First-principles data

[r²SCAN] monoclinic C₄H₁₀Cl₂N₆O₄Zn (space group P2₁/c, #14), at 4 GPa: volume per atom = 9 Å^3/atom; vs experiment: C4H10Cl2N6O4Zn (P21/c) at ambient pressure: volume 10.23 Å³/atom (diffraction)